WC predicts that Zr2TiZn [P4/mmm, No. 123] has a cell volume per atom of 18.7 Å^3/atom.
PBEsol0+SOC gives Rb2LiAgThO4 [Cm] a cell volume per atom of 17.1 Å^3/atom.
PBEsol predicts that ZnSn5 [Cmmm, No. 65] has a cell volume per atom of 24.6 Å^3/atom.
r2SCAN+D3(BJ)-ATM gives Hf3Ge3N8 [R-3m, No. 166] a cell volume per atom of 11.6 Å^3/atom.
PET-MAD-S 1.6 (machine-learned potential) predicts that Cd2OSe [P3m1, No. 156] (at 1 gigapascals) has a cell volume per atom of 21.4 Å^3/atom.
LDA gives ordered Mg0.5Hg0.5S [R-3m, No. 166] (under biaxial strain of +0.5% in the (0001) plane) a cell volume per atom of 23.1 Å^3/atom.
PBEsol gives Pd3MoSe5 [R3, No. 146] a cell volume per atom of 18.3 Å^3/atom.
r2SCAN+D3(BJ) gives Rb2LiMoF6 [Fm-3m] a cell volume per atom of 14.2 Å^3/atom.
optB88-vdW gives Rb2TlRhF6 [Fm-3m, No. 225] a cell volume per atom of 19.0 Å^3/atom.
LDA gives rhombohedral BaTiO3 [R3m] (+1% uniaxial strain along [11-20]) a cell volume per atom of 12.4 Å^3/atom. In experiments on unstrained BaTiO3 (R3m), the volume is 12.84 Å³/atom (diffraction).
WC gives BaMnGa2Ge [P4/mmm] (+2.4% biaxial strain in the (100) plane) a cell volume per atom of 21.5 Å^3/atom.
LDA gives B2 MnPd [Pm-3m, No. 221] (under biaxial strain of +2% in the (110) plane) (remark: not the ground state) a cell volume per atom of 14.2 Å^3/atom. As measured, unstrained MnPd (Pm-3m) has a volume of 15.63 Å³/atom (diffraction).
PET-MAD-S 1.6 (machine-learned potential) predicts that Sc2AlN3 [I4/mmm, No. 139] has a cell volume per atom of 10.4 Å^3/atom.
LDA predicts that ordered Mg0.5Zn0.5S0.75Se0.25 [P3m1, No. 156] (uniaxial [11-20] strain of +1%) has a cell volume per atom of 21.2 Å^3/atom.
r2SCAN+D3(BJ)-ATM gives ordered Rb0.6Na0.4I [Immm, No. 71] a cell volume per atom of 40.7 Å^3/atom.
vdW-DF-cx predicts that PtPd2NiGe2 [P-4m2] has a cell volume per atom of 14.7 Å^3/atom.
B3LYP predicts that Cd3Be3S2Se4 [P3m1, No. 156] has a cell volume per atom of 22.6 Å^3/atom.
MACE-MPA-0 (machine-learned potential) predicts that KRb3In4Pb2Sn2 [I4mm] has a cell volume per atom of 37.6 Å^3/atom.
Tersoff (force field) gives GeSi2 [P-3m1, No. 164] (under biaxial strain of +1% in the (0001) plane) a cell volume per atom of 21.2 Å^3/atom.
PET-MAD-S 1.6 (machine-learned potential) predicts that ordered ZnSn0.75Ge0.25N2 [P1, No. 1] has a cell volume per atom of 12.9 Å^3/atom.
HSE06 predicts that Si2Ge3C [Cm] has a cell volume per atom of 17.4 Å^3/atom.
PBEsol gives Al5N2P3 [R3m, No. 160] a cell volume per atom of 16.1 Å^3/atom.
MS0 predicts that ordered Ba0.5Sr0.5Cl2 [P4/mmm, No. 123] has a cell volume per atom of 31.0 Å^3/atom.
HSEsol gives MgCdS2 [P4/mmm] a cell volume per atom of 18.6 Å^3/atom.